Simulation summary

Within r2SCAN, Ni2SmBaO5 (P4/mmm, No. 123) is found to have an average volume per atom of 12.6 A^3/atom.

Ni2La2Te (P-6m2, No. 187) was studied in PBEsol, where its ρ_max/ρ_min over crystal directions equals 2.83, its electron-phonon resistivity at 300 K along the direction of highest conductivity equals 88.20 micro-ohm cm and its electrical resistivity of a square nanowire 8 nm wide at 300 K equals 103.3 micro-ohm cm.

Tl3Tm (P4/mmm, No. 123) was studied in r2SCAN, where its calculated density equals 11.60 g/cm^3 and its DOS at EF equals 0.633 per eV per atom.

cubic indium germanate was studied in r²SCAN, averaged at 300 K, where its mean hole effective mass mh* equals 4.04 m₀.

ZnLu (Pm-3m, No. 221) was studied in LDA, where its calculated density equals 10.34 g/cm^3 and its DOS at EF equals 1.00 per eV per atom.

CuScSeS (P3m1) was studied in r2SCAN, where its ΔHf equals -1.38 eV/atom.

Ga3Si5P2 (R-3m) was studied in r2SCAN, where its net magnetization equals 0.00 μ_B/atom.

Within r2SCAN, Nb6BaO16 (Amm2, No. 38) is found to have a calculated density of 5.20 g/cm^3 and a cohesion energy of 6.70 eV/atom.

Within r²SCAN, of the electrons alone, at long wavelengths, NiAs-type magnesium telluride (P6_3/mmc, No. 194) is found to have an optical birefringence of 0.014 and a RI of 2.754.

Within r2SCAN, ScBeF5 (I-4, No. 82) is found to have a ΔHf of -3.93 eV/atom.

Within r²SCAN+rVV10, Cu2SrSi2 (I4/mmm, No. 139) is found to have an average volume per atom of 17.1 A^3/atom. Measurements on Cu2SrSi2 (I4/mmm) find a volume of 17.64 Å³/atom (diffraction).

Within r2SCAN, Nb4TaHf (P2/m, No. 10) is found to have a ΔHf of 0.03 eV/atom.